ZrSiO4 (zirconium orthosilicate) (Cmmm, orthorhombic) by GW (G0W0@PBEsol) → calculated smallest direct gap 3.220 eV
GeC (P3m1) by HSE03 → calculated smallest direct gap 4.018 eV
Pd3Rb2Se4 (Fddd, orthorhombic), +1% uniaxial strain along [010], other dimensions held by hybrid DFT (HSE06) → calculated smallest direct gap 1.890 eV
Ca4P2O (I4/mmm) by hybrid DFT (HSE06) → calculated smallest direct gap 2.329 eV
GaAl3As4 (Cc) by TPSS → calculated smallest direct gap 1.503 eV; vs experimental value: Ga0.25Al0.75As (alloy, F-43m): smallest direct gap = 2.42 eV (300 K, Schottky barrier photoresponse)
Sn3S5Se (P3m1, trigonal) by PBE0@PBE → calculated smallest direct gap 2.661 eV
AlInScN3 (Imm2, orthorhombic) by SCAN → calculated smallest direct gap 2.579 eV
rutile-type zirconium oxide, +1.2% biaxial strain in the (100) plane by HSE06@PBE → calculated smallest direct gap 5.485 eV; vs experimental value: unstrained ZrO2 (monoclinic, P21/c): smallest direct gap = 5.3 eV (electron energy loss spectroscopy)
CsInCl2 (Cmcm) by hybrid DFT (HSE06) → calculated smallest direct gap 2.691 eV
Al4In4As7Sb (Pm, monoclinic), +1% biaxial strain in the (001) plane by HSE06@PBE → calculated smallest direct gap 0.876 eV
kesterite copper zinc tin sulfide by DFT (PBE) (remark: doubtful: the gap is so narrow that the bands may be crossed or inverted) → calculated smallest direct gap 0.042 eV
SnSiO4 (C2221, orthorhombic), +2.4% uniaxial strain along [100] by HSE06@PBE → calculated smallest direct gap 4.717 eV
Zn3HgS3Se (P3m1, trigonal) by PBEsol+SOC → calculated smallest direct gap 0.791 eV
SnTiCa2O6 (P4/mmm, tetragonal) by DFT (PBEsol) → calculated smallest direct gap 2.478 eV
PdRb2C2 (P-3m1, trigonal) by GW (G0W0@LDA) → calculated smallest direct gap 2.155 eV; vs experimental value: smallest direct gap = 2.77 eV (powder, diffuse reflectance)
ZnCdMgTe3 (P3m1, trigonal) by DFT (PBE) → calculated smallest direct gap 0.973 eV
SnRbCsBr2Cl4 (I-4m2, tetragonal), +3% shear strain between [100] and [001] by HSE06@PBE → calculated smallest direct gap 3.176 eV
Ga8Se7S (Cm, monoclinic) by GLLB-SC → calculated smallest direct gap 1.594 eV
rock-salt RbBr (Fm-3m) by PBE+D3(BJ) → calculated smallest direct gap 4.361 eV; vs experimental value: band gap = 7.2 eV (rock salt, mostly low-temperature values)
CdHgS2 (P-4m2) by hybrid DFT (HSE06) → calculated smallest direct gap 1.275 eV
SnZnO2 (P4mm, tetragonal) by HSE06@PBE → calculated smallest direct gap 2.488 eV
Zr3Pb2SrO9 (Amm2, orthorhombic) by HSE06@PBE → calculated smallest direct gap 4.503 eV
Ba3CaTa2O9 (P-3m1) by HSE06@PBE → calculated smallest direct gap 5.267 eV
willemite-II silicon nitride by DFT (PBEsol) → calculated smallest direct gap 4.082 eV; vs experimental value: Si3N4 (c (cubic), Fd-3m): band gap = 4.8 eV